| crystal | space group | system | functional | remark | computed minimum direct energy gap [eV] | experimental value |
|---|---|---|---|---|---|---|
| titanium(IV) oxide (TiO2) | P6222, #180 | under 6 GPa pressure | HSEsol | - | 5.327 | TiO2 (anatase, I41/amd) at ambient pressure: smallest direct gap 3.98 eV (experiment quoted from earlier work) |
| SiO2 | P6322 | - | HSE06@PBE | - | 7.286 | SiO2 (P42/mnm): optical gap 8.75 eV (single crystal, 290 K, optical absorption threshold) |
| scandium sesquioxide (Sc2O3) | P6/mmm, #191 | at the lattice parameters of Y2O3 | LAK | - | 2.056 | unstrained Sc2O3 (Ia-3): band gap 6.3 eV |
| Si2GeO6 | C2, #5 | - | GW (G0W0 from PBEsol) | - | 8.036 | - |
| SrSnTi2O6 | P4/mmm, #123 | - | DFT (PBEsol) | - | 1.605 | - |
| ScGaSb2 | P3m1, #156 | - | HSE06 hybrid DFT | - | 1.213 | - |
| GaAlO3 | R3c | - | HSE06 hybrid DFT | - | 5.867 | GaAlO3 (alloy, R-3c): band gap 6.45 eV (film, XPS energy-loss onset) |
| SnGe2SeTe2 | P3m1, #156 | (0001) biaxial strain, ε = +1.5% | GLLB-SC | - | 0.548 | - |
| cubic diamond (carbon) | - | - | HSE06 hybrid DFT | - | 7.032 | smallest direct gap 7.4 eV (diamond, 300 K) |
| cubic BaZrO3 | Pm-3m | +1% biaxial strain in the (111) plane | HSE06@PBE | - | 5.098 | unstrained BaZrO3 (cubic perovskite, Pm-3m): smallest direct gap 4.86 eV (UV-visible transmittance) |
| CdZnSi2O6 | R3, #146 | (0001) biaxial strain, ε = +4.5% | HSE06@PBE | - | 4.347 | - |
| 3C-gallium monophosphide | - | (110) in-plane biaxial strain of +2%, no out-of-plane cell relaxation | PBEsol0 | - | 2.883 | unstrained GaP (zincblende, F-43m): smallest direct gap 2.89 eV (0 K) |
| ZrSnS4 | - | free-standing 2D crystal | HSE06 hybrid DFT | - | 1.855 | - |
| Mg3HgO4 | P2/m | - | r2SCAN meta-GGA | - | 0.672 | - |
| CsLiPb2Cl6 | P4/mmm, #123 | - | HSE06@PBE | - | 2.955 | - |
| Sr2AlBiO6 | Fm-3m | at 9 GPa | r²SCAN+D3(BJ) | - | 1.518 | - |
| strontium magnesium niobate (Sr3MgNb2O9) | P-3m1, #164 | - | HSE06 hybrid DFT | - | 4.435 | - |
| MgCd4O5 | Cm, #8 | under 5 GPa pressure | r2SCAN meta-GGA | - | 0.561 | - |
| wurtzite SiGe | P63mc, #186 | uniaxial strain ε = -2.25% along [1-100] | HSE06 hybrid DFT | doubtful: the step to a band edge, which was taken from another method's bands, may not hold here | 1.132 | - |
| Al5GaAs6 | P31m, #157 | - | HSE06@PBE | - | 2.196 | - |
| Na5AuO2S | P4/mmm | - | DFT (PBE) | - | 2.182 | - |
| BaAl2ZrO6 | R32 | - | SCAN | - | 3.546 | - |
| Al2CS | P3m1, #156 | at the lattice parameters of Ga2CS | PBE0 | - | 3.846 | - |
| PbCl2 | P42/mnm | - | HSE06@PBE | - | 4.019 | PbCl2 (Pnma): band gap 4.86 eV (probably a direct gap, at an unstated temperature, from optical spectra, on microcrystals embedded in NaCl) |
| lithium chloride (LiCl) | Fm-3m, #225 | at the lattice parameters of LiBr | GW (G0W0 from PBE) | - | 8.146 | unstrained LiCl (rock-salt, Fm-3m): band gap 9.5 eV (approximate) |
| Y2O2Se | P-3m1 | - | GW (G0W0 from PBE) | - | 3.674 | - |
| In3GaSe4 | P3m1, #156 | - | HSE06@PBE | - | 0.870 | - |
| CsPb2Br5 | I4/mcm, #140 | - | HSE06@PBE | - | 4.118 | - |
| CaMgGe | F-43m, #216 | - | DFT (PBEsol) | - | 1.132 | - |
| YLuAl2O6 | P-3m1 | - | HSE06@PBE | - | 5.609 | - |
| Ga3AlO6 | R3, #146 | (0001) biaxial strain, ε = -3% | PBE0@PBE | - | 5.921 | Al0.5Ga1.5O3 (alloy, monoclinic beta, C2/m): band gap 5.15 eV (film, XPS energy loss onset) |
| 3R-molybdenum(IV) telluride | R3m, #160 | - | optB88-vdW | - | 1.031 | MoTe2 (P63/mmc): smallest direct gap 1.06 eV (spectroscopic ellipsometry) |